Within r²SCAN0, ZrGeTe4 [Cmc21, #36] (structure relaxed with r2SCAN+rVV10) is found to have a calculated Eg (direct) of 1.61 eV.

Within r²SCAN0, orthorhombic CsPbBr3 is found to have a calculated Eg (direct) of 3.58 eV.

Within MS2, KCu3S2 [C2/m] is found to have a calculated Eg (direct) of 0.63 eV. Measurements on it find a band gap of 1.46 eV (powder, UV-vis absorption).

spessartine garnet Mn3Al2Si3O12 was studied in PBE0, where its calculated Eg (direct) equals 6.19 eV.

smithsonite (ZnCO3) [R-3c] was studied in HSE, where its calculated Eg (direct) equals 6.82 eV.

Ba2TbNbO6 [I4/m, #87] was studied in HSE (remark: 4f levels left out), where its calculated Eg (direct) equals 4.65 eV.

CuCd(SeO3)2 [P21/c, #14] was studied in r²SCAN+D3, where its calculated Eg (direct) equals 1.74 eV.

Within r²SCANh, CdTe (structure relaxed with r2SCAN+rVV10) is found to have a calculated Eg (direct) of 1.71 eV. Experimentally, CdTe (F-43m) has a band gap of 1.5 eV (zinc blende).

calciotantite (CaTa4O11) was studied in HSE, where its calculated Eg (direct) equals 5.23 eV. In experiments on it, the band gap is 4.5 eV (optical transmission).

NaBaP3O9 [P212121, #19] (at the r2SCAN geometry) was studied in LC-ωPBE, where its calculated Eg (direct) equals 13.24 eV.

Within r²SCAN0, CaAlSiN3 [Cc, #9] (at the r2SCAN geometry) is found to have a calculated Eg (direct) of 5.80 eV. Experimentally, CaAlSiN3 (Cmc21) has an optical gap of 5.3 eV (powder, absorption edge, approximate, diffuse reflection).

ZrSeS [P3m1, #156] (structure relaxed with r2SCAN+rVV10) was studied in DD-r²SCANH with spin-orbit coupling, where its calculated Eg (direct) equals 1.99 eV.

Within G₀W₀@r²SCAN, Cs2Hg6S7 [P42nm] (on the r2SCAN+rVV10 structure) is found to have a calculated Eg (direct) of 1.73 eV. In the lab, it shows a band gap of 1.64 eV (direct).

Within revTPSS, CsSCN [Pnma, #62] is found to have a calculated Eg (direct) of 4.62 eV.

Within HSE, argyrodite Ag8GeS6 is found to have a calculated Eg (direct) of 1.53 eV. When it is measured, the band gap is 1.39 eV (single crystal, photocurrent quantum yield spectra).

Within HSE, cubic Dy2O3 (remark: 4f levels left out) is found to have a calculated Eg (direct) of 5.51 eV. In experiments on it, the band gap is 4.8 eV.